Computed values

Sc3Ni8Ag (space group R3m), (01-12) surface by r²SCAN => surface energy 2.09 J/m²
RbCu4S3 (space group P4/mmm), (101) surface by r²SCAN => work function 3.79 eV
orthorhombic Si2Te (space group Pmmn, #59) by HSE => calculated band gap 0.00 eV
hexagonal zirconium titanium silicide (Zr3Ti2Si3) (space group P6_3/mcm, #193), (10-11) slab by r²SCAN => surface energy 2.18 J/m²
hexagonal Ti6BAs2 (space group P-62m, #189) by r²SCAN => density 5.59 g/cm³, energy above competing phases -45 meV/atom, cohesive energy 5.33 eV/atom, states at Fermi level 0.35 per eV per atom
monoclinic copper cadmium gallium sulfide (CuCdGaS3) (space group Cm, #8) by DD-r2SCANH with spin-orbit coupling => calculated band gap 1.52 eV
ZnFeRhO4 (space group Imma) by r2SCAN+U => volume 10.9 Å³ per atom
monoclinic intermetallic Mn2Fe3Al3 (space group Cm, #8) by r²SCAN => shear modulus 66 GPa, Young's modulus 168 GPa
rhombohedral potassium barium antimonide (K4BaSb2) (space group R-3m, #166) by r2SCAN+rVV10 => formation energy -0.69 eV per atom
cubic intermetallic AcPt4Hg(110) surface (space group F-43m, #216) by r²SCAN => work function 4.16 eV
tetragonal silver gallium ditelluride (AgGaTe2) (space group I-42d, #122) by the relaxation of a second structure type (r2SCAN+rVV10) => calculated change of the functional's gap to the α-NaFeO2-type form -0.78 eV, change of volume to the α-NaFeO2-type form -19.2 %
β-triboron silicide(301) surface by r²SCAN (remark: may be polar) => surface energy 2.28 J/m²
trigonal iron germanide (Fe2Ge) (space group P-3m1, #164), (0001) slab by r²SCAN => work function 4.25 eV
half-Heusler TiPdSn (space group F-43m) by HSE => net magnetic moment 0.00 μB per atom
cubic sodium copper titanium oxide (NaCu3Ti4O12) (space group Im-3, #204) by r²SCAN => volume 9.9 Å³ per atom
tetragonal calcium zinc nitride (Ca2ZnN2) (space group I4/mmm, #139) by AFQMC on cohesion (with the RPA's size correction) => cohesive energy by AFQMC 3.72 eV per atom, share of the cohesive energy that comes from correlation 53 %
monoclinic K2BH4 (space group P2_1/m, #11) by r²SCAN => density 1.04 g/cm³, energy above competing phases 31 meV/atom, cohesive energy 2.82 eV/atom, states at Fermi level 0.12 per eV per atom
zinc-blende ZnS (space group F-43m) by r2SCAN+rVV10 => bulk modulus 81 GPa [observed: bulk modulus = 77.1 GPa (sphalerite, 298 K, adiabatic)]
BaRu2O6 (space group P-31m) by r²SCAN => calculated least direct gap 0.99 eV
tetragonal hafnium niobium hydride (HfNb2H4) (space group I4_1/a, #88) by GGA-PBEsol => net magnetic moment 0.00 μB per atom
1T-ZrSe2 (space group P-3m1) by HSE => calculated least direct gap 1.74 eV, calculated band gap with spin-orbit coupling 0.61 eV [observed: smallest direct gap = 1.61 eV, optical gap = 1.2 eV (C6 (CdI2 type), 298 K)]
orthorhombic intermetallic LaNiRhIn (space group Pmma, #51) by r2SCAN+rVV10 => bulk modulus 89 GPa
cubic GeV4Se4S4 (space group F-43m, #216) by r²SCAN => volume 20.1 Å³ per atom
Nb2Te (space group P4/nmm) by rev-vdW-DF2 => calculated band gap 0.00 eV
Fe5Ni4 (space group I4/mmm) by r²SCAN => net magnetic moment 1.89 μB per atom
orthorhombic SeOF9As (space group Pnma, #62) by r2SCAN+rVV10 => net magnetic moment 0.00 μB per atom
Magnéli phase V7O13 by HSE => calculated least direct gap 1.45 eV, density 4.66 g/cm³, energy above competing phases 24 meV/atom
Fe3Pd4Cu (space group P4/mmm) by r²SCAN => net magnetic moment 1.35 μB per atom
orthorhombic intermetallic LaNiCd (space group Cmcm, #63) by GGA-PBEsol => bulk modulus 66 GPa
orthorhombic tin vanadium oxide (SnVO4) (space group Cmmm, #65) by HSE => formation energy -2.10 eV per atom
tetragonal BeCu2SiTe4 (space group I-4, #82) by r²SCAN => density 5.60 g/cm³, cohesive energy 3.37 eV/atom
monoclinic intermetallic Fe3Ir8(112) surface (space group C2/m, #12) by r²SCAN => work function 5.02 eV